Computed values

HSE run on HfPd9Sn2 (space group P4/mmm, no. 123) finished: density of states N(E) averaged over approximately E_F ± 0.4 eV = 0.169 states/eV per atom, Voigt–Reuss–Hill shear modulus = 72.42 GPa, polycrystalline Young's modulus (Hill) = 190.2 GPa, C11 = 245.7 GPa, C12 = 137.3 GPa, C13 = 130.2 GPa
GGA-PBEsol run on Pd8Mn (space group I4/mmm), no spin finished: density of states N(E) averaged over approximately E_F ± 0.4 eV = 1.770 states/eV per atom, energy referenced to the solution from a ferromagnetic initial guess = 1427 meV per Mn atom
r²SCAN run on Zr4HfVN6 (space group C2/m) finished: density of states N(E) averaged over approximately E_F ± 0.4 eV = 0.362 states/eV per atom, Voigt–Reuss–Hill shear modulus = 85.34 GPa, polycrystalline Young's modulus (Hill) = 217.1 GPa, ν (Hill average) = 0.272, longitudinal wave velocity of the polycrystalline aggregate = 6.142 km s⁻¹, aggregate shear-wave velocity V_S = 3.439 km s⁻¹
r²SCAN run on Fe5B2Ga (space group I4/mcm, no. 140) finished: density of states N(E) averaged over approximately E_F ± 0.4 eV = 0.514 states/eV per atom, spin polarization near E_F = -31.85 %, largest atomic spin magnetic moment = 2.512 μ_B
HSE run on Y3MnAl3SiGe (space group P-6, no. 174), spins alternating (0001) planes finished: density of states N(E) averaged over approximately E_F ± 0.4 eV = 0.255 states/eV per atom, largest atomic spin magnetic moment = 3.729 μ_B
BEEF-vdW run on Ir4Pt6Ni2CuAu3 (space group P1) finished: density of states N(E) averaged over approximately E_F ± 0.4 eV = 1.246 states/eV per atom
HSE run on Y3IrCuNiAl3 (space group P-6, no. 174) finished: density of states N(E) averaged over approximately E_F ± 0.4 eV = 0.612 states/eV per atom
TM run on SrMg2Rh4Si4 (space group I-42m), at 5 GPa finished: density of states N(E) averaged over approximately E_F ± 0.4 eV = 0.349 states/eV per atom
vdW-DF3-opt2 run on Ta2MoWSi2C6 (space group Cm, no. 8), +1.2% biaxial strain in the (001) plane finished: density of states N(E) averaged over approximately E_F ± 0.4 eV = 0.428 states/eV per atom
r²SCAN run on CrAl3 (space group I4/mmm, no. 139) finished: density of states N(E) averaged over approximately E_F ± 0.4 eV = 0.293 states/eV per atom, largest atomic spin magnetic moment = 2.876 μ_B, atomic orbital magnetic moment (most magnetic element) = -0.012 μ_B
AM05 run on Fe5Si7 (space group I4mm, no. 107), -3% biaxial strain in the (001) plane finished: density of states N(E) averaged over approximately E_F ± 0.4 eV = 0.803 states/eV per atom, spin polarization near E_F = -20.69 %, largest atomic spin magnetic moment = 0.506 μ_B
GGA-PBEsol run on AlBiS (space group Pnma) finished: density of states N(E) averaged over approximately E_F ± 0.4 eV = 0.204 states/eV per atom
r²SCAN run on C24H12Cl4N4O2S8 (space group P-1), at 3 GPa finished: density of states N(E) averaged over approximately E_F ± 0.4 eV = 0.069 states/eV per atom
r²SCAN run on MnCd2Bi3S6 (space group C2/m, no. 12) (remark: not the ground state) finished: density of states N(E) averaged over approximately E_F ± 0.4 eV = 0.376 states/eV per atom, spin polarization near E_F = 4.73 %, largest atomic spin magnetic moment = 3.007 μ_B
HSE run on FeNi7B4 (space group Cmm2, no. 35), +4.5% shear strain between [001] and [010] finished: density of states N(E) averaged over approximately E_F ± 0.4 eV = 0.240 states/eV per atom, spin polarization near E_F = -11.56 %, largest atomic spin magnetic moment = 3.026 μ_B
GGA-PBEsol run on Ba6Bi3S2 (space group I4/mmm, no. 139) finished: density of states N(E) averaged over approximately E_F ± 0.4 eV = 0.442 states/eV per atom, C11 = 53.04 GPa, C12 = 16.62 GPa, C13 = 18.99 GPa, C33 = 39.72 GPa, C44 = -6.37 GPa
GGA-PBEsol run on MnNi2In3 (space group P4/mmm, no. 123) finished: density of states N(E) averaged over approximately E_F ± 0.4 eV = 0.543 states/eV per atom, Γ-point frequency of the computational cell's topmost phonon branch = 201.5 1/cm, largest atomic spin magnetic moment = 3.189 μ_B
DFT-LDA run on InGa2Se4 (space group Pm, no. 6), on the lattice of InGa2S4 finished: density of states N(E) averaged over approximately E_F ± 0.4 eV = 0.172 states/eV per atom
GGA-PBEsol run on NiPtCu6 (space group P4/nmm, no. 129) finished: density of states N(E) averaged over approximately E_F ± 0.4 eV = 0.421 states/eV per atom
mBEEF run on FeAg3C6N6 (space group P-31m) finished: density of states N(E) averaged over approximately E_F ± 0.4 eV = 0.361 states/eV per atom, spin polarization near E_F = -61.26 %, largest atomic spin magnetic moment = 0.683 μ_B
DFT-LDA run on Co6Sn5Al (space group Cmmm), spins ferromagnetic finished: density of states N(E) averaged over approximately E_F ± 0.4 eV = 0.806 states/eV per atom, spin polarization near E_F = -27.06 %, largest atomic spin magnetic moment = 0.504 μ_B
HSE run on LaB6 (space group Pm-3m, no. 221) finished: density of states N(E) averaged over approximately E_F ± 0.4 eV = 0.112 states/eV per atom
HSE run on Pd2Cu7Sn3 (space group Imm2, no. 44) finished: density of states N(E) averaged over approximately E_F ± 0.4 eV = 0.257 states/eV per atom
v2-sregTM run on Si6C5Sn (space group P3m1), at 0.5 GPa finished: density of states N(E) averaged over approximately E_F ± 0.4 eV = 0.238 states/eV per atom
HSEsol run on Ta7VC4 (space group Pm, no. 6) finished: density of states N(E) averaged over approximately E_F ± 0.4 eV = 0.191 states/eV per atom
mTASK run on Ca2LaIn9 (space group P4/mmm) finished: density of states N(E) averaged over approximately E_F ± 0.4 eV = 0.426 states/eV per atom
GFN1-xTB (tight binding) run on VW3Se8 (space group Pmm2, no. 25), -1% biaxial strain in the (010) plane finished: density of states N(E) averaged over approximately E_F ± 0.4 eV = 0.423 states/eV per atom, strain energy = 1.807 meV per atom, avg. in-plane stress (+ = tension) = -1.659 GPa
HISS run on Fe3Ga2Si4 (space group Cmcm, no. 63), on the lattice of Fe3Al2Si4 finished: density of states N(E) averaged over approximately E_F ± 0.4 eV = 0.117 states/eV per atom
r²SCAN run on Cr2Se3 (space group P-31c) finished: density of states N(E) averaged over approximately E_F ± 0.4 eV = 0.161 states/eV per atom, spin polarization near E_F = 89.21 %, largest atomic spin magnetic moment = 3.245 μ_B [measured: Cr2Se3 (R-3): ordered moment = 2.6 μB (for Cr, 6.5 K, quoted from the magnetic structure study of Adachi et al.)]
SCAN+rVV10 run on CaLaAuGa (space group F-43m, no. 216) finished: density of states N(E) averaged over approximately E_F ± 0.4 eV = 0.595 states/eV per atom
SOGGA run on Ba6Re2N6O (space group R-3, no. 148), +1.6% biaxial strain in the (0001) plane, other dimensions held finished: density of states N(E) averaged over approximately E_F ± 0.4 eV = 0.550 states/eV per atom, largest atomic spin magnetic moment = 0.000 μ_B
N12 run on LaNi7O12 (space group Im-3, no. 204) finished: density of states N(E) averaged over approximately E_F ± 0.4 eV = 0.658 states/eV per atom, spin polarization near E_F = -19.71 %, largest atomic spin magnetic moment = 0.430 μ_B